DFT results

crystal  symmetry  case  measured  functional  remark  result
orthorhombic CaSr2RhO5  Immm  -  -  GGA-PBEsol  -  density of states within about 0.2 eV of the Fermi level 0.307 states/eV per atom
tetragonal TiCo2Sn  P4/mmm  (001) in-plane biaxial strain of +1%  unstrained TiCo2Sn (Fm-3m): ordered moment 1.03 μB (for Co, Moment per Co)  PBEsol+SOC  -  density of states within about 0.2 eV of the Fermi level 0.764 states/eV per atom; largest spin moment on one atom 0.854 μB; largest orbital moment on one atom, in size 0.050 μB
V5Ru4Co  P4/mmm  -2.25% biaxial strain in the (001) plane  -  r²SCAN  doubtful  energy relative to the unstrained cell 14.35 meV/atom
monoclinic I2Br  C2  -0.5% uniaxial strain parallel to [100]  -  HSE06+D3  doubtful: it relaxed to a cell whose proportions differ from the given one's by over 8%  mean electron mass 0.95 electron masses
rhombohedral TiVWCo9  R3m  (11-20) in-plane biaxial strain of -3.6%  -  PET-OMat-S (machine-learned potential)  -  energy relative to the unstrained cell 41.97 meV/atom; mean in-plane stress, positive in tension -16.94 GPa
orthorhombic TiVO4  Pmmm  -  -  r²SCAN  doubtful: it includes the strain energy of another functional's geometry  energy of formation -2.99 eV per atom
cubic Pb2FeNbO6  Fm-3m  at the lattice parameters of Pb2AlNbO6  -  PBEsol+DMFT  -  largest lasting moment of a d shell in the paramagnet 4.595 μB; largest instantaneous moment of a d shell 4.633 μB
Pb2Mg2SSe3  P4mm  +3% biaxial strain in the (110) plane, other dimensions held  -  SG4  -  mean electron mass 0.53 electron masses
monoclinic HfAl2F8  C2/m  at the lattice parameters of HfGa2F8  -  PET-MAD-S 1.6 (machine-learned potential)  -  shear modulus (Hill average) 30.55 GPa; Young's modulus (Hill average) 73.92 GPa; Poisson's ratio (Hill average) 0.210; longitudinal speed of sound in a polycrystal 4.468 km/s; transverse speed of sound in a polycrystal 2.708 km/s; elastic Debye temperature 370.3 K
hexagonal NdRh6Ge4  P-6m2  under 16 GPa pressure  -  r²SCAN  -  reflectance at 589 nm 52.64 %; refractive index at 193 nm 1.853; extinction coefficient at 193 nm 1.927
orthorhombic Ti5Ni6Al  Immm  -  -  HSE  -  volume 13.1 Å³ per atom
MgNi2O3  C2/m  -  -  vdW-DF-cx  -  largest spin moment on one atom 1.434 μB
hexagonal KAgBa2Sb2  P-6m2  -  -  GGA-PBEsol  -  energy of formation -0.58 eV per atom
monoclinic C20H28Br2O4  P2_1/c  under 2 GPa pressure  -  r²SCAN  -  calculated smallest direct gap 4.028 eV
trigonal Ag2SnSTe2  P3m1  -  -  DFT-LDA  -  volume 22.9 Å³ per atom
monoclinic BaTa2S6  C2/m  (100) in-plane biaxial strain of +1%  -  PET-OMat-S (machine-learned potential)  -  energy relative to the unstrained cell 1.300 meV/atom; mean in-plane stress, positive in tension 0.729 GPa
tetragonal Ni8CuAg  P4/m  -  -  MACE-MPA-0 (machine-learned potential)  -  energy of formation 0.12 eV per atom
orthorhombic PbSnSe3  Amm2  -  -  MACE-MPA-0 (machine-learned potential)  doubtful: it relaxed to a cell whose proportions differ from the given one's by over 8%; without LO-TO splitting  top optical phonon 138 cm⁻¹
rhombohedral Cr3Mo3Si2  R-3  under 5 GPa pressure  -  MS2  -  density of states within about 0.4 eV of the Fermi level 0.583 states/eV per atom
CaCoNi3O8  R-3m  -  -  HSE  -  density of states within about 0.4 eV of the Fermi level 0.200 states/eV per atom; spin polarisation near the Fermi level 100 %; largest spin moment on one atom 0.450 μB
orthorhombic RbTlAu2I4  I222  -  -  LC-ωPBE  -  calculated band gap 8.33 eV
tetragonal SrAu2O2  I4_1/amd  -  -  HSE  -  calculated band gap 2.42 eV
trigonal Na2Li4UO6  P-3m1  -  -  HSE  doubtful  mean electron mass 2.15 electron masses
rhombohedral Co2AgCu3Al2  R3m  -  -  DFT-LDA  -  density of states within about 0.2 eV of the Fermi level 0.728 states/eV per atom; spin polarisation near the Fermi level -6.77 %; largest spin moment on one atom 0.271 μB